Computed values

Task: estimate the GGA-PBEsol result for α-hafnium metal (remark: doubtful).
Answer: Fermi velocity averaged over the Fermi surface 3.507 10⁵ m/s

Task: estimate the LDA (VWN) result for InP in P4/nmm.
Answer: Fermi velocity averaged over the Fermi surface 3.894 10⁵ m/s

Q: What does GGA-PBE give for delafossite PdCoO2 in R-3m?
A: The Fermi velocity averaged over the Fermi surface is 4.292 10⁵ m/s.

Q: What does GGA-PBE give for cubic YSn3 in Pm-3m?
A: The Fermi velocity averaged over the Fermi surface is 7.397 10⁵ m/s.

Task: estimate the DFT-LDA result for orthorhombic strontium monosilicide in Cmcm (remark: doubtful).
Answer: Fermi velocity averaged over the Fermi surface 3.503 10⁵ m/s

Task: estimate the DFT-LDA result for Fe2CoNi in P4/mmm (remark: doubtful).
Answer: Fermi velocity averaged over the Fermi surface 2.276 10⁵ m/s

Q: What does GGA-PBE give for trigonal Nb2CN in P3m1 (remark: doubtful)?
A: The Fermi velocity averaged over the Fermi surface is 3.229 10⁵ m/s.

Task: estimate the MS2 result for cubic Au3Cd in Pm-3m (remark: doubtful).
Answer: Fermi velocity averaged over the Fermi surface 11.23 10⁵ m/s

Q: What does GGA-PBE give for cubic NbRu2Ti in Fm-3m?
A: The Fermi velocity averaged over the Fermi surface is 3.429 10⁵ m/s.

Task: estimate the r2SCAN meta-GGA result for hexagonal titanium(II) selenide in P63/mmc (remark: doubtful).
Answer: Fermi velocity averaged over the Fermi surface 2.579 10⁵ m/s

Q: What does vdW-DF-cx give for O'3-sodium nickelate?
A: The Fermi velocity averaged over the Fermi surface is 1.420 10⁵ m/s and the highest spin magnetic moment among all atomic sites is 0.716 μB.
In experiments on it, the ordered moment is 1 μB (monoclinic Jahn-Teller distorted layered structure, powder, for Ni, neutron diffraction).

Task: estimate the GGA-PBEsol result for Mn2SSe in P3m1 (remark: not the ground state).
Answer: Fermi velocity averaged over the Fermi surface 1.703 10⁵ m/s and highest spin magnetic moment among all atomic sites 4.143 μB

Q: What does GGA-PBEsol give for hcp cobalt metal (remark: doubtful)?
A: The Fermi velocity averaged over the Fermi surface is 3.611 10⁵ m/s.

Q: What does GGA-PBEsol give for CuAl3 in P4/mmm?
A: The Fermi velocity averaged over the Fermi surface is 11.14 10⁵ m/s.

Task: estimate the DFT-LDA result for hexagonal HfTiN2 in P-6m2 (remark: doubtful).
Answer: Fermi velocity averaged over the Fermi surface 4.338 10⁵ m/s

Task: estimate the GGA-PBEsol result for hexagonal zirconium mononitride in P63/mmc (remark: doubtful).
Answer: Fermi velocity averaged over the Fermi surface 4.724 10⁵ m/s